Ba5Nb4O15 (P-3m1), Ca substituting for Nb (3-fold site), 1 in 4 by HSE -> computed widest gap near the Fermi level 2.215 eV, computed gap between filled and empty levels 2.215 eV, net spin moment of the cell 3 μB, largest spin moment on one atom 0.970 μB; vs expt.: undoped Ba5Nb4O15 (P-3m1): band gap = 3.59 eV (powder, UV-vis diffuse reflectance)
powellite (calcium molybdenum oxide), (0 0 1) face, 8.5 Å thick film by HSE06@PBE -> computed band gap 5.2 eV; vs expt.: bulk CaMoO4 (I41/a): band gap = 4.76 eV (single crystal, optical absorption edge)
KRhSe2 (P-3m1), (11-20) surface, 9.6 Å film by HSEsol -> computed smallest direct gap 1.011 eV
HfNb2Mo (1 1 0) surface (P4/mmm), 9.1 Å thick film by LDA (remark: doubtful: it includes the strain energy of another functional's geometry) -> surface energy 2.3 J/m²